Simulation summary

CsAlI4 (space group I-42m) / HSE06 / calculated least direct gap: 4.45 eV
RbBiS2 (space group R-3m) / HSEsol / calculated least direct gap: 2.38 eV / calculated band gap with spin-orbit coupling: 1.41 eV / density: 5.36 g/cm³ / energy above competing phases: -47 meV/atom [experiment: band gap 1.36 eV (300 K, thermal gap)]
BaSi3P2S4 (space group C2/c) / HSE06 / calculated least direct gap: 3.01 eV
NaInTe2 (space group I-42d) / r2SCAN+rVV10 / calculated least direct gap: 1.77 eV
CdB2O3F2 (space group P31m) / HSE06 / calculated least direct gap: 5.00 eV
perovskite YScO3 / r2SCAN / calculated least direct gap: 5.07 eV
MgB2O4 (space group C2/c) / HSE06 / calculated least direct gap: 7.48 eV
Mg4Mn2SiO8 (space group I4/mmm) / r2SCAN+U / calculated least direct gap: 2.84 eV
Ba3BiAs (space group R-3) / HSE06 / calculated least direct gap: 1.15 eV
FeGa3O6 (space group Cm) / HSE06 / calculated least direct gap: 3.73 eV [experiment: Ga1.5Fe0.5O3 (alloy, C2/m): smallest direct gap 3.68 eV (film, doped, optical transmission)]
KNa2Zn3Sb3 (space group R32) / HSEsol / calculated least direct gap: 1.15 eV / density: 4.20 g/cm³ / energy above competing phases: 54 meV/atom
ZrCl2 (space group R-3) / r2SCAN+D4 / calculated least direct gap: 0.21 eV
RbAuSe (space group Pmma) / HSE06 / calculated least direct gap: 2.43 eV
RbSiF5 (space group Pna2_1) / PBE0 / calculated least direct gap: 10.21 eV / density: 3.30 g/cm³ / energy above competing phases: 21 meV/atom
NaB2CN (space group Pmma) / HSE06 / calculated least direct gap: 2.68 eV
Pb4S3I2 (space group R-3m) / vdW-DF-cx / calculated least direct gap: 0.79 eV
NH4I7 (space group R3m), no spin / r2SCAN / calculated least direct gap: 1.58 eV
MgO (space group Fm-3m), spin-restricted / r2SCAN / calculated least direct gap: 5.68 eV [experiment: MgO (Fm-3m): band gap 8.0 eV (probably optical gap)]
BaY2PdO5 (space group P4/mbm) / HSE06 / calculated least direct gap: 4.10 eV
scheelite-type KIO4 / HSE06 / calculated least direct gap: 4.43 eV
LiBePO4 (space group I-4) / HSE06 / calculated least direct gap: 9.16 eV
NaCaN (space group F-43m) / HSE06 / calculated least direct gap: 2.61 eV
Ca2AlCrO5 (space group Ima2) / r2SCAN+U / calculated least direct gap: 2.94 eV
trirutile Ta2VO6 / r2SCAN+rVV10 / calculated least direct gap: 0.53 eV